Computed values

Within WC, the (11-20) facet of NiPdCo4 [#187] (6.3 Å thick layer) is found to have a work function of 4.27 eV.

Within r²SCAN, Sb substituting for Mg (5-fold site) in Mg3BN3 [P4/mmm] (1 in 24) (remark: doubtful) is found to have a net spin moment of the cell of 0.116 μB and a largest spin moment on one atom of 0.003 μB.

Within r2SCAN-L, a (110) film of TaNiGa (about 12 Å thick, with Sn for the outermost Ga) is found to have a work function of 4.07 eV.

Within HSE, substitutional zinc on the indium site in InAu2Pd [#119] (site fraction 1/8) is found to have a density of states within about 0.4 eV of the Fermi level of 0.267 states/eV per atom.

MnCoPtGa [F-43m] was studied in DFT-LDA (remark: doubtful: it includes the strain energy of another functional's geometry), where its formation energy equals -0.26 eV/atom.

barium hexafluorozirconate (BaZrF6) [#67] was studied in GGA-PBEsol, where its volume equals 14.8 Å³/atom. Measurements on it find a volume of 15.02 Å³/atom (293 K, diffraction).

Zr15HfS8 [#156] was studied in TPSS, where its density of states within about 0.4 eV of the Fermi level equals 0.537 states/eV per atom.

Within HSE, the (010) facet of Sc7Y3 [#12] (9.4 Å thick layer) (remark: doubtful: it includes the strain energy of another functional's geometry) is found to have a surface energy of 1.06 J/m2.

Within HSE, Bi2Zr6As [#157] is found to have a density of states within about 0.4 eV of the Fermi level of 0.600 states/eV per atom.

The (010) facet of Ni2CoMoSi5 [#44] (5.7 Å thick layer) was studied in GGA-PBEsol, where its surface energy equals 1.87 J/m2.

The (010) surface of Ti2ZnGe3 [Amm2] (9.1 Å film) was studied in HSE, where its work function equals 4.60 eV.

Within r²SCAN, HgAlBSnO6 [#146] is found to have a density of 6.324 g/cm³, a mean distance to the nearest neighbour of 1.671 Å, a lattice constant a of 5.120 Å, a lattice constant c of 15.72 Å, a mean distance from B to its 3 nearest neighbours of 1.399 Å and a mean distance from Al to its 3 nearest neighbours of 1.682 Å.

Within HISS, the (101) facet of La4Ba2As3N2 [#139] (4.8 Å thick layer) is found to have a computed band gap of 0.00 eV.

Substitutional antimony on the germanium site in AuLaSrGe [#216] (site fraction 1/8) was studied in r2SCAN+SOC, where its density of states within about 0.4 eV of the Fermi level equals 0.416 states/eV per atom.

Within GGA-PBEsol, Sn substituting for Sb (site 2 of 2) in CsNaMg2Sb2 [P4mm] (1 in 8) (remark: doubtful) is found to have a computed widest gap near the Fermi level of 0.491 eV.

Within HSE, a neutral C vacancy (site 2 of 3) in Hf4MoC5 [R-3m] (30-atom cell, from the pure elements) (remark: doubtful: it includes the strain energy of another functional's geometry) is found to have a formation energy of 1.45 eV.